Computed values

We ran PET-OMat-S (machine-learned potential) on Hf2ZrCN2 (space group Pm) and found that its volume is 12.1 Å³/atom. We ran GGA-PBE on ordered RuGe0.5Si0.5 (space group P21) and found that its volume is 14.0 Å³/atom. Experimentally, Ba2BiO6Sb (R-3) has a volume of 15.66 Å³/atom (diffraction). When Ba2BiO6Sb (space group P4/mmm) is calculated with MACE-MPA-0 (machine-learned potential), the volume is 16.6 Å³/atom. We ran MACE-MPA-0 (machine-learned potential) on GeSi2N4 (space group P21/m) and found that its volume is 11.2 Å³/atom. When Si4TaZr (space group Pm) is calculated with MACE-MPA-0 (machine-learned potential), the volume is 15.7 Å³/atom. In experiments on InBi (P4/nmm), the volume is 29.88 Å³/atom (diffraction). We ran GGA-PBEsol on InBi (indium monobismuthide) (space group P4/nmm) and found that its volume is 29.1 Å³/atom. When Pb2LaNbS3O3 (space group Pmm2) is calculated with GGA-PBEsol, the volume is 25.2 Å³/atom. We ran r2SCAN meta-GGA on Tl4In3GaSe8 (space group P-42m) and found that its volume is 28.4 Å³/atom.